First-principles data

[DFT (r2SCAN)] Y3Mg2Ga [C2/m]: atomic volume = 25.6 Å³/atom
[HSEsol] MgCu2Zn4 [I4/mmm], neutral Cu vacancy, 28-atom cell: mean density of states in a window of roughly ±0.4 eV centred on EF = 0.260 states/eV per atom
[DFT-LDA] Sn4Hg2SeS2Te3 [Pm] (remark: doubtful: it includes the strain energy of another functional's geometry): E_mix (ref. Sn4Hg2S3Te3 and Sn4Hg2Se3Te3, both Pm) = 4.735 meV per atom
[r2SCAN-L] Y5PdAl4 [P4/mmm]: mean density of states in a window of roughly ±0.4 eV centred on EF = 0.494 states/eV per atom
[WC] Sc7P3 [P63mc], W substituting for Sc (site 1 of 3), 1 in 28: mean density of states in a window of roughly ±0.4 eV centred on EF = 0.957 states/eV per atom
[DFT (PBEsol)] BaTiNiAs2 [I-4m2], point defect V_{As}[0], 25-atom cell, chemical potentials of the pure elements: formation enthalpy = 3.46 eV
[HISS] ScHfPd6 [P4/mmm] (remark: doubtful: the average over energy may be far from the value at the Fermi level itself, and can even change the other way): mean density of states in a window of roughly ±0.4 eV centred on EF = 0.142 states/eV per atom
[r2SCAN+rVV10] tin(IV) oxide (SnO2) [Fd-3m], (001) face, 8.9 Å thin film: ionisation energy = 6.54 eV; vs measured: SnO2 (rutile, P42/mnm): ionisation energy = 8.5 eV
[DFT (r2SCAN)] IrCo4Al5 [P4/mmm]: mean density of states in a window of roughly ±0.2 eV centred on EF = 0.404 states/eV per atom
[HISS] (010) Zr6FeCo5 surface [Cmmm], 13.3 Å thin film: theoretical bandgap energy = 0.00 eV
[DFT (r2SCAN)] Cd6Zn2S2AsSe5 [Pm], closely spaced impurity pair: d_min(As–As) = 4.119 angstrom
[DFT (PBEsol)] SrPdGa2 [R-3m], (11-20) surface, 8.6 Å film: surface energy per unit area = 0.98 J/m^2
[SevenNet-0 (machine-learned potential)] ScB4 [P4/mbm], (100) surface, 3.5 Å film: surface energy per unit area = 2.07 J/m^2
[PET-OMat-S (machine-learned potential)] Cs3RbBa4As2Sb2 [I4mm]: atomic volume = 50.3 Å³/atom
[HSEsol] ordered GaP0.8Sb0.2 [R3m], point defect As_{P} (site 2 of 4), on 1 of 16 sublattice sites: theoretical widest DOS gap near the Fermi level EF = 0.576 eV, theoretical HOMO-LUMO gap = 0.576 eV
[DFT (r2SCAN)] cotunnite PbCl2 [Pnma], (001) surface, 19.9 Å film: ionisation energy = 7.36 eV
[r2SCAN+D3(BJ)] ordered HfSe1.5Te0.5 [Pm], point defect Se_{Te}[0], 24-atom supercell: mean outward displacement of first-shell atoms from the defect site = -0.036 angstrom, maximum host-atom displacement = 0.038 angstrom
[DFT (PBEsol)] LaPdGa2Si [Imm2]: theoretical bandgap energy = 0.00 eV
[SevenNet-0 (machine-learned potential)] Sr2HfS4 [Pbam], point defect F_{S} (next to 2 Hf), on 1 of 16 sublattice sites: substitutional energy = -1.91 eV
[DFT (r2SCAN)] TiV2Si6 [C222], point defect Nb_{V}, on 1 of 8 sublattice sites: substitutional energy = -0.10 eV
[DFT (PBEsol)] Cd2SnPbP3Sb [P1]: atomic volume = 27.7 Å³/atom
[DFT (r2SCAN)] Fe3CoNi [R3m] (remark: not the ground state): total magnetic moment per atom = 2.10 μ_B/atom
[DFT (PBEsol)] SC16 gallium monoarsenide, point defect In_{Ga}, on 1 of 16 sublattice sites: theoretical HOMO-LUMO gap = 0.000 eV
[r2SCAN+SOC] Ta3WN4 [C2]: theoretical bandgap energy = 0.00 eV
[r2SCAN+D3(BJ)] Ca2AgCu2 [C2/c], (010) surface, 5.6 Å film: vacuum work function = 3.06 eV
[DFT (PBEsol)] MnFeS3 [P21/m]: theoretical bandgap energy = 0.00 eV
[AM05] VRh2, film, in (100) orientation,, approx. thickness 10 Å, Ni instead of the outermost Rh: vacuum work function = 4.24 eV
[DFT (PBEsol)] Na2Nb2Se3S [P3m1]: atomic volume = 19.3 Å³/atom
[hybrid DFT (HSE06)] BaCaCdPBi [Cmc21]: atomic volume = 30.8 Å³/atom
[DFT-LDA] InAl₃B₂As₆ [P1], Zn replacing B (site 1 of 2), substitution level 1/8: theoretical widest DOS gap near the Fermi level EF = 0.245 eV, theoretical HOMO-LUMO gap = 0.000 eV
[HSEsol] Ta5W6Mo [Immm]: theoretical bandgap energy = 0.00 eV
[DFT (PBEsol)] Hg2Zn2SeTe3 [P-4m2], point defect Cl_{Te} (next to 2 Hg and 2 Zn), on 1 of 12 sublattice sites: substitutional energy = -0.03 eV